Computed values

BaSrIrO4 (barium strontium iridium oxide) [I4mm], -1.5% strain applied along the [100] axis
functional: DFT-PBE
volume: 15.1 Å³ per atom

TiSnNbSe6 (titanium tin niobium selenide) [Cm]
functional: rev-vdW-DF2
density of states within about 0.2 eV of the Fermi level: 0.341 states/eV per atom

Zn2SSe [P-4m2]
functional: DFT-PBE
shear modulus (Hill average): 29.97 GPa
Young's modulus (Hill average): 77.72 GPa
elastic constant C11: 112.3 GPa
elastic constant C12: 28.98 GPa
elastic constant C13: 50.96 GPa

BiIn3PAs3 [Amm2], at the lattice parameters of TlIn3PAs3
functional: DFT (LDA)
density of states within about 0.2 eV of the Fermi level: 0.241 states/eV per atom

TaVN2 (tantalum vanadium nitride) [P3m1]
functional: optB88-vdW
energy of formation: -1.22 eV per atom

GeSiO4 [C2221]
functional: HSE06@PBE
calculated smallest direct gap: 6.142 eV

LiAuO (lithium gold oxide) [Fddd], under 10 GPa pressure
functional: DFT-r2SCAN
volume: 11.6 Å³ per atom

Li-Pt-Au-Cd compound LiPt4Au2Cd [Pmmm]
functional: rSCAN
remark: doubtful: it includes the strain energy of another functional's geometry
energy of formation: -0.18 eV per atom

Ta-W-Mo compound TaWMo2 [P2/m]
functional: PET-OMAD-S (machine-learned potential)
remark: without LO-TO splitting
top optical phonon: 238 cm⁻¹

2H-WS2 [P63/mmc]
functional: rev-vdW-DF2
calculated smallest direct gap: 1.802 eV
measured: smallest direct gap 1.98 eV (300 K, A exciton transition energy, exciton binding not added)

CuAlAsCl [R3m]
functional: DFT (LDA)
volume: 16.9 Å³ per atom

ScNbSi2 (scandium niobium silicide) [Pmn2_1]
functional: DFT-PBEsol
longest distance from Si to its first shell of neighbours: 2.930 Å

Cd2HgTe3 (cadmium mercury telluride) [Imm2]
functional: DFT-PBE
lattice constant a: 4.695 Å
lattice constant b: 14.07 Å
lattice constant c: 6.632 Å
density: 6.126 g/cm³
mean distance to the nearest neighbour: 2.871 Å

Li2Mg3As2Se [P4/mmm]
functional: DFT-PBE
energy of formation: -0.71 eV per atom

sinoite (Si2N2O), ε_biax = +1% in the (001) plane
functional: DFT-PBEsol
lattice constant a: 9.020 Å
lattice constant b: 5.576 Å
lattice constant c: 4.853 Å
density: 2.726 g/cm³
mean distance to the nearest neighbour: 1.675 Å
shortest distance from O to its first shell of neighbours: 1.639 Å
measured: Si2N2O (Cmc21): a = 8.871, b = 5.491, c = 4.85 Å (diffraction, on the paper's own axes); unstrained Si2N2O (sinoite, Cmc21): density 2.84 g/cm³ (calculated density)

Tl3Br2I [P-6m2], +0.5% uniaxial strain along [0001]
functional: DFT-PBEsol
energy relative to the unstrained cell: 0.011 meV/atom
uniaxial stress, positive in tension: 0.097 GPa

Zr2Ti2CN3 [R-3m], +1.5% biaxial strain in the (0001) plane, other dimensions held
functional: DFT-r2SCAN
density of states within about 0.2 eV of the Fermi level: 0.345 states/eV per atom
energy relative to the unstrained cell: 8.611 meV/atom
mean in-plane stress, positive in tension: 8.474 GPa

Na2Mn3TaO8 [P63mc]
functional: PBE+U
energy of formation: -2.27 eV per atom

Hg3Zn2Se2Te3 [R3m], +1.2% strain applied along the [11-20] axis
functional: DFT-PBE
energy relative to the unstrained cell: 0.478 meV/atom
uniaxial stress, positive in tension: 0.436 GPa

CuAl7 [C2/m], at 3 GPa
functional: DFT-PBEsol
lattice constant a: 9.595 Å
lattice constant b: 5.559 Å
lattice constant c: 4.762 Å
density: 3.498 g/cm³
mean distance to the nearest neighbour: 2.725 Å

wurtzite HgTe [P63mc], on the lattice of CdTe
functional: B3LYP
remark: doubtful: the k-mesh, or the interpolation on it, may be too coarse
calculated band gap: 0.49 eV
measured: unstrained HgTe (F-43m): band gap 0 eV (a semimetal, at an unstated temperature)

Pd3NiGe2Si2 [Pm]
functional: MACE-MPA-0 (machine-learned potential)
bulk modulus: 129 GPa

Cr2VAs2I2 [C2/m], +0.8% uniaxial strain along [001]
functional: MACE-MPA-0 (machine-learned potential)
volume: 24.3 Å³ per atom

Zr4CN3 [Cmmm], -2% strain applied along the [001] axis
functional: DFT-PBE
longest distance from Zr to its first shell of neighbours: 2.341 Å
mean transverse strain: 0.499 %